Computed values

Crystal & Functional & Bulk elastic modulus [GPa] & experimental value \\
\hline
calcite (CaCO$_{3}$) & r²SCANh, Reuss's bound, as under hydrostatic pressure & 80 & bulk modulus = 73.3 GPa (295 K, Voigt-Reuss-Hill average of measured elastic constants) \\
scheelite-type BaMoO$_{4}$ & revTPSS & 58 & bulk modulus = 56 GPa (scheelite, high-pressure synchrotron powder X-ray diffraction) \\